Computed values

We ran r2SCAN+rVV10 on α-BeCl2 [Ibam] and found that its magnitude of e²qQ/h at the Cl site is 19.9 MHz and its maximum chlorine nuclear quadrupole resonance (NQR) frequency is 9.95 MHz. We ran r2SCAN+U on PdNi3Mg3O8 [R-3m] and found that its magnitude of e²qQ/h at the Ni site is 2.39 MHz and its maximum nickel nuclear quadrupole resonance (NQR) frequency is 1.20 MHz. We ran r2SCAN on MnCr3Nb2 [R-3m] and found that its magnitude of e²qQ/h at the Cr site is 6.47 MHz, its maximum chromium nuclear quadrupole resonance (NQR) frequency is 3.64 MHz, its V_zz(Mn) is -3.24 ×10²¹ V/m², its EFG asymmetry (Mn) is 0.14, its magnitude of e²qQ/h at the Mn site is 25.8 MHz and its maximum manganese nuclear quadrupole resonance (NQR) frequency is 7.72 MHz. When CuNi2La [R3m] is calculated with r2SCAN, the magnitude of e²qQ/h at the Cu site is 44.7 MHz and the maximum copper nuclear quadrupole resonance (NQR) frequency is 22.4 MHz. When Sr3NaSbO6 [R-3c] is calculated with r2SCAN, the magnitude of e²qQ/h at the Sr site is 43.4 MHz, the maximum strontium nuclear quadrupole resonance (NQR) frequency is 7.23 MHz, the V_zz(Sb) is -0.174 ×10²¹ V/m², the EFG asymmetry (Sb) is 0.00, the magnitude of e²qQ/h at the Sb site is 2.29 MHz and the maximum antimony nuclear quadrupole resonance (NQR) frequency is 0.686 MHz. We ran r2SCAN on tetragonal perovskite NbKO3 and found that its magnitude of e²qQ/h at the Nb site is 44.3 MHz and its maximum niobium nuclear quadrupole resonance (NQR) frequency is 7.39 MHz. When NbKO3 (Amm2) is measured, the quadrupole coupling is 23.1 MHz (for Nb, for ⁹³Nb). When Pd5MnMg2 [Pbam] is calculated with r2SCAN, the magnitude of e²qQ/h at the Mn site is 14.2 MHz and the maximum manganese nuclear quadrupole resonance (NQR) frequency is 4.20 MHz. When BiPdTe [P213] is calculated with r2SCAN+rVV10, the magnitude of e²qQ/h at the Pd site is 11.8 MHz, the maximum palladium nuclear quadrupole resonance (NQR) frequency is 3.54 MHz, the V_zz(Te) is 1.93 ×10²¹ V/m² and the EFG asymmetry (Te) is 0.00. We ran r2SCAN on SrPt5Ge2 [Immm] and found that its magnitude of e²qQ/h at the Ge site is 46.4 MHz and its maximum germanium nuclear quadrupole resonance (NQR) frequency is 7.72 MHz. We ran r2SCAN+rVV10 on HgCaKCl5 [C2/c] and found that its magnitude of e²qQ/h at the Ca site is 2.34 MHz and its maximum calcium nuclear quadrupole resonance (NQR) frequency is 0.501 MHz. When RbSrIrCl6 [P312] is calculated with r2SCAN+rVV10, the magnitude of e²qQ/h at the Sr site is 34.8 MHz, the maximum strontium nuclear quadrupole resonance (NQR) frequency is 5.80 MHz, the V_zz(Cl) is 19.0 ×10²¹ V/m², the EFG asymmetry (Cl) is 0.21, the magnitude of e²qQ/h at the Cl site is 37.5 MHz and the maximum chlorine nuclear quadrupole resonance (NQR) frequency is 18.9 MHz. We ran r2SCAN on Ni4LaSb2 [P4_2/mnm] and found that its magnitude of e²qQ/h at the Ni site is 8.36 MHz, its maximum nickel nuclear quadrupole resonance (NQR) frequency is 4.30 MHz, its V_zz(Sb) is -13.8 ×10²¹ V/m², its EFG asymmetry (Sb) is 0.98, its magnitude of e²qQ/h at the Sb site is 181 MHz and its maximum antimony nuclear quadrupole resonance (NQR) frequency is 48.0 MHz. When SrPd2Ge [Pmmn] is calculated with r2SCAN, the magnitude of e²qQ/h at the Pd site is 184 MHz, the maximum palladium nuclear quadrupole resonance (NQR) frequency is 55.2 MHz, the V_zz(Ge) is 6.52 ×10²¹ V/m², the EFG asymmetry (Ge) is 0.30, the magnitude of e²qQ/h at the Ge site is 30.9 MHz and the maximum germanium nuclear quadrupole resonance (NQR) frequency is 5.11 MHz. We ran r2SCAN on AlNiCa [Pnma] and found that its magnitude of e²qQ/h at the Ni site is 6.51 MHz, its maximum nickel nuclear quadrupole resonance (NQR) frequency is 3.26 MHz, its V_zz(Al) is -1.31 ×10²¹ V/m², its EFG asymmetry (Al) is 0.25, its magnitude of e²qQ/h at the Al site is 4.64 MHz and its maximum aluminum nuclear quadrupole resonance (NQR) frequency is 1.38 MHz. When beta-YbBO3 is calculated with r2SCAN, the magnitude of e²qQ/h at the O site is 3.55 MHz and the maximum oxygen nuclear quadrupole resonance (NQR) frequency is 0.962 MHz. We ran r2SCAN on GaIn7Ba2 [P-4m2] and found that its magnitude of e²qQ/h at the Ga site is 26.8 MHz and its maximum gallium nuclear quadrupole resonance (NQR) frequency is 13.4 MHz.